First-principles data

* hexagonal CoFe (P-6m2), uniaxially strained by +1% along [0001]: MEAM (force field) cell volume per atom 11 A^3/atom [observed: unstrained CoFe (Pm-3m): volume = 11.66 Å³/atom (diffraction)]
* trigonal PbGeCSi (P3m1): rev-vdW-DF2 cell volume per atom 20 A^3/atom
* tetragonal La2CrO6 (I-42m), -1% biaxial strain parallel to (001): WC cell volume per atom 15 A^3/atom [observed: unstrained La2CrO6 (C2/c): volume = 14.26 Å³/atom (diffraction)]
* rhombohedral CuIn (R-3m): DFT (PBEsol) unit cell dimension a 3.102 Å, lattice constant c 12.46 Å, mass density 8.555 g/cm³, average nearest-neighbor distance 2.743 Å
* arsenic (As), sheet: DFT (PBE) mean in-plane stiffness (2D Young's modulus) 31.65 N/m
* Lu3ZrN4 (Pm-3m): DFT (PBEsol) cell volume per atom 13 A^3/atom
* Er4Ni2C5 (Pmm2): DFT (PBE) E_form -0.4 eV/atom
* AlB2-type ThAl2, uniaxially strained by +2.4% along [0001]: MACE-MPA-0 (machine-learned potential) lowest zone-center optical phonon frequency (negative if imaginary) 137.2 cm⁻¹
* Fe2Ga (Cmmm), at 12 GPa: DFT (PBEsol) cell volume per atom 11 A^3/atom
* rhombohedral Ta4Nb3C7 (R3m), -1% biaxial strain parallel to (0001): DFT (PBEsol) (0001) out-of-plane strain 0.731 %
* InGaSe2 (P-6m2), +0.8% biaxial strain in the (0001) plane: GLLB-SC electron effective mass m* 0.12 mₑ
* Ta2WMo2 (Fmmm), -1.6% uniaxial strain along [001]: DFT (PBEsol) cell volume per atom 16 A^3/atom
* RuSn2 (I4/mcm): DFT (PBEsol) cell volume per atom 19 A^3/atom [observed: volume = 19.37 Å³/atom (diffraction)]
* orthorhombic HfZr2TiO8 (Cmm2), -1.5% biaxial strain parallel to (001): r2SCAN meta-GGA longest O bond length in the first coordination shell 2.117 Å, (001) out-of-plane strain 1.027 %
* cubic sodium antimony hexafluoride (NaSbF6) (Fm-3m), uniaxially strained by +1.6% along [110]: PBE0@PBE calculated energy gap 8.2 eV
* trigonal CdMgSSe (P3m1): GW (G0W0@PBE) calculated Eg^dir 2.241 eV
* orthorhombic Ti2PbSi (Pmn21): PET-OMat-S (machine-learned potential) cell volume per atom 19 A^3/atom
* Sn2WSiO8 (R3m): PET-MAD-S 1.6 (machine-learned potential) (remark: without LO-TO splitting) maximum zone-center phonon frequency (no LO-TO splitting) 1100 cm⁻¹
* cubic Cd2LiGe (F-43m), cell parameters taken from Mg2LiGe: DFT (PBEsol) density of states N(E) averaged over approximately EF ± 0.2 eV 0.400 states/eV per atom, avg. Fermi velocity vF 9.250 10⁵ m/s
* tetragonal Hf3ZrO8 (P-4m2): r2SCAN meta-GGA cell volume per atom 11 A^3/atom
* rock-salt titanium(IV) carbide: rSCAN E_form -1.0 eV/atom [observed: formation enthalpy = -183.7 kJ/mol (298 K, composition close to stoichiometric)]
* TaNbP4 (Cm), +1.5% uniaxial strain along [100]: DFT (PBE) unit cell dimension a 9.033 Å, lattice parameter b 3.283 Å, lattice constant c 7.549 Å, mass density 6.785 g/cm³, average nearest-neighbor distance 2.479 Å, shortest Nb–X distance (X in the first shell) 2.581 Å
* MgCdZn8O10 (P3m1), +2% uniaxial strain along [1-100]: MACE-MPA-0 (machine-learned potential) energy relative to the unstrained structure 1.671 meV per atom, uniaxial stress σ (positive in tension) 2.116 GPa
* tetragonal Mg2CdZnS4 (I-42m), +2.4% biaxial strain parallel to (001), zero out-of-plane strain: DFT (PBE) (remark: without LO-TO splitting) maximum zone-center phonon frequency (no LO-TO splitting) 306 cm⁻¹
* W8CoNiSi2 (P422), -4.5% biaxial strain in the (001) plane: MACE-MPA-0 (machine-learned potential) cell volume per atom 14 A^3/atom
* ferroelectric orthorhombic hafnium(IV) oxide, -1% biaxial strain parallel to (001): SevenNet-0 (machine-learned potential) energy relative to the unstrained structure 3.097 meV per atom, ⟨σ∥⟩ (tension positive) -4.467 GPa
* rhombohedral Cd2TiSnO6 (R3), +2% biaxial strain parallel to (0001): HSE06 hybrid DFT calculated Eg^dir 3.746 eV
* zinc-blende ZnS: DFT (PBE) E_form -0.8 eV/atom [observed: formation enthalpy = -202.92 kJ/mol (sphalerite, 298.15 K)]
* orthorhombic iron(II) orthosilicate (Fe2SiO4) (Fmm2), under +2.25% shear between [010] and [100]: DFT-LDA average nearest-neighbor distance 1.732 Å, shortest Si–X distance (X in the first shell) 1.637 Å, longest Si bond length in the first coordination shell 1.643 Å
* PdAuSn6Bi2 (C2): MACE-MPA-0 (machine-learned potential) cell volume per atom 27 A^3/atom
* monoclinic SnGe2Se3 (Cm): DFT (PBE) cell volume per atom 26 A^3/atom
* W4Cr (R-3m), -1% biaxial strain in the (11-20) plane: DFT (PBE) density of states N(E) averaged over approximately EF ± 0.2 eV 0.540 states/eV per atom, energy relative to the unstrained structure 5.169 meV per atom, ⟨σ∥⟩ (tension positive) -5.273 GPa